Simulation summary

rhombohedral PtCuOSe in R3m, (10-10) biaxial strain, ε = -1.5%; DFT-PBEsol; density of states within about 0.2 eV of the Fermi energy 0.606 states/eV per atom; strain-induced change in total energy 2.869 meV atom⁻¹; average in-plane stress (tensile positive) -2.228 GPa
rhombohedral K2Nb2O3Se3 in R3m; SevenNet-l3i5 (machine-learned potential); formation energy -1.5 eV atom⁻¹
TiWO5 in I4mm, at 6 GPa; DFT (LDA) (remark: doubtful); mean nearest-neighbor separation 1.821 Å
tetragonal Nb2Se8I in I422; PET-MAD-S 1.6 (machine-learned potential); atomic volume 28 Å³ per atom
monoclinic Sn4SiGe3 in Cm; DFT-r2SCAN; atomic volume 28 Å³ per atom
HfVO4 in Cmmm, -1.5% uniaxial strain along [001]; DFT-r2SCAN; computed bandgap energy 0.2 eV
C49 TiSi2; rSCAN (remark: doubtful: it includes the strain energy of another functional's geometry); relative total energy (Fddd phase taken as zero) -14.79 meV atom⁻¹
NbRe3 in Cmmm; WC; formation energy 0.1 eV atom⁻¹
ThCr2Si2-type BaCu2S2; DFT-PBEsol; Hill-averaged shear modulus G_H 35.09 GPa; aggregate Young's modulus Y (VRH) 91.47 GPa; elastic stiffness constant C11 147.7 GPa; elastic stiffness constant C12 31.62 GPa; elastic stiffness constant C13 53.38 GPa
orthorhombic Ta2O5 in Cmmm, relaxed from Cmmm; DFT-PBEsol; atomic volume 14 Å³ per atom; vs experiment: Ta2O5 (Pmmm): volume 12.73 Å³/atom (diffraction)
tetragonal LaAlSi in I4_1md; DFT-PBEsol; formation energy -0.7 eV atom⁻¹
tetragonal CPb3 in P-4m2; DFT-PBE; formation energy 0.8 eV atom⁻¹
tetragonal Ca2TiVO6 in P4/mmm, at p = 6 GPa; DFT-r2SCAN; computed bandgap energy 0.0 eV
HfTi4N5 in I4/m; DFT-PBE; density of states within about 0.2 eV of the Fermi energy 0.430 states/eV per atom
spinel CoFe2O4 in Fd-3m; DFT-r2SCAN; calculated density 5.167 g/cm^3; mean nearest-neighbor separation 1.986 Å; lattice parameter a 8.450 Å; average distance from the Fe site to its 6 nearest neighbors 2.036 Å; vs experiment: density 5.287 g/cm³ (spinel, ceramic, theoretical density from X-rays, XRD), a = 8.39 Å (spinel, 298 K)
rhombohedral Ti2CO in R-3m, (11-20) biaxial strain, ε = -2%; MACE-MPA-0 (machine-learned potential); atomic volume 10 Å³ per atom
tetragonal LaBiAl2O6 in I-42m, ε_[100] = -0.75%, uniaxial; DFT (LDA); m_e* 0.27 m0
orthorhombic ScMnCo in Amm2, +2% biaxial strain parallel to (100), zero out-of-plane strain; MACE-MPA-0 (machine-learned potential); strain-induced change in total energy 9.885 meV atom⁻¹; average in-plane stress (tensile positive) 5.276 GPa
hexagonal LuCdGe in P6_3mc; PET-MAD-S 1.6 (machine-learned potential); elastic stiffness constant C44 51.39 GPa; Poisson's ratio (Voigt–Reuss–Hill average) 0.324; polycrystalline longitudinal elastic wave velocity v_l 3.470 km s⁻¹; transverse sound velocity v_t of the polycrystalline aggregate 1.769 km s⁻¹; elastic Debye temperature θ_D 215.1 K
HfZr3Se8 in R-3m; SevenNet-0 (machine-learned potential); formation energy -1.2 eV atom⁻¹
Fe3PtNi4 in P4/mmm, +1% uniaxial strain along [001], other dimensions held; DFT-PBEsol; mean nearest-neighbor separation 2.507 Å; shortest Pt–neighbor distance in the first coordination shell 2.530 Å; maximum first-shell bond length around platinum 2.560 Å
Na3BS3 in C2/c; DFT-PBEsol; lowest zone-center optical phonon frequency (negative if imaginary) 33.91 cm⁻¹; direction-averaged optical dielectric constant 3.810; static refractive index n(0) averaged over directions 1.952
monoclinic TaHfSi2 in P2_1/m; PET-MAD-S 1.6 (machine-learned potential) (remark: without LO-TO splitting); maximum zone-center phonon frequency (no LO-TO splitting) 448 cm⁻¹
Cs2CuScI6 in Fm-3m; PET-MAD-S 1.6 (machine-learned potential); formation energy -1.4 eV atom⁻¹
WC-type TaC; BLYP; atomic volume 12 Å³ per atom; vs experiment: TaC (Fm-3m): volume 11.04 Å³/atom (diffraction)
A15 Cr3Pt in Pm-3n, initial space group Pm-3n; rVV10; density of states within about 0.2 eV of the Fermi energy 1.603 states/eV per atom; relative total energy (P63/mmc phase taken as zero) 8.11 meV atom⁻¹
orthorhombic InGa3As2Sb2 in Cmm2, (001) biaxial strain, ε = +2%; DFT-PBE; strain-induced change in total energy 4.761 meV atom⁻¹; average in-plane stress (tensile positive) 1.391 GPa
monoclinic In4BP5 in Cm, (001) biaxial strain, ε = -2%; DFT-PBE; atomic volume 22 Å³ per atom
calcite-type CdCO3; DFT-PBEsol (remark: without LO-TO splitting); maximum zone-center phonon frequency (no LO-TO splitting) 1389 cm⁻¹; vs experiment: highest zone-centre phonon 1393 cm⁻¹ (powder, Raman at ambient conditions)
monoclinic WGeSi in Cm, ε_[001] = +0.8%, uniaxial; DFT-PBEsol; lattice parameter a 8.629 Å; unit-cell parameter b 3.250 Å; cell length c 12.74 Å; calculated density 11.08 g/cm^3; mean nearest-neighbor separation 2.624 Å; shortest W–neighbor distance in the first coordination shell 2.595 Å
Cu2InAlO4 in P2/m; DFT-PBE; shortest O–neighbor distance in the first coordination shell 1.859 Å; maximum first-shell bond length around oxygen 2.211 Å
monoclinic TiTa2W3 in P2/m, +2.4% biaxial strain parallel to (100), zero out-of-plane strain; DFT (LDA); computed bandgap energy 0.0 eV